Compound  Space group  System  Functional  Remark  Result  expt.
WMoN2  P-6m2, no. 187  +1.2% equibiaxial strain in (0001)  vdW-DF-C09  -  electronic density of states near the Fermi level (within about 0.4 eV) 0.452 states/eV per atom  -
TiMo2ReS8  P3m1, no. 156  +3% equibiaxial strain in (0001)  PBE+D3(BJ)  -  lattice strain Δd/d0 of the (0001) planes -0.855 %  -
ZrSn3S8  R-3m  -  HSE06@PBE  -  computed Eg (direct) 1.606 eV  -
SnHgSe2  R-3m, no. 166  -  DFT (PBEsol)  -  computed Eg 0.0 eV  -
BaCaTi2O6  P4mm, no. 99  at the lattice parameters of BaSrTi2O6  DFT (PBE)  -  computed Eg (direct) 2.323 eV  -
Ru7Rh2Pt5  P3m1, no. 156  +2.4% equibiaxial strain in (10-10)  DFT (PBEsol)  -  c-axis length 31.47 Å; volumetric mass density 15.54 g cm⁻³; nearest-neighbor distance averaged over all atoms 2.633 Å; shortest Pt–X distance (X in the first shell) 2.694 Å; longest Pt–X distance (X = first-shell neighbor) 2.957 Å; lattice strain Δd/d0 of the (10-10) planes -1.762 %  -
LiRhIn2  Fm-3m, no. 225  -  PET-OMat-S (machine-learned potential)  -  longitudinal wave velocity of the polycrystalline aggregate 3.963 km/s; transverse elastic wave velocity in the polycrystal 1.960 km/s; Debye temperature from elastic constants 252.9 K  -
L12 TiCo3  Pm-3m, no. 221  -  DFT (PBEsol)  -  cell volume per atom 11 Å^3/atom  volume 11.80 Å³/atom (diffraction)
NaH  Fm-3m, no. 225  [001] axis strained uniaxially by +2.4%  DFT (LDA)  -  computed Eg (direct) 4.349 eV  -
WMo2ReSe8  Pmm2, no. 25  +2% equibiaxial strain in (010)  GFN1-xTB (tight binding)  doubtful: it relaxed to a cell whose proportions differ from the given one's by over 8%  electronic density of states near the Fermi level (within about 0.4 eV) 0.250 states/eV per atom; E_strained − E_unstrained 6.268 meV per atom; average in-plane stress (tensile positive) 2.687 GPa  -
In2PAs  Pm, no. 6  -  DFT (r2SCAN)  -  minimum optical phonon frequency ω_min at the Γ point (imaginary modes negative) 42.94 cm-1  -
Cs2InYBr6  Fm-3m  -  DFT (PBE)  -  cell volume per atom 41 Å^3/atom  -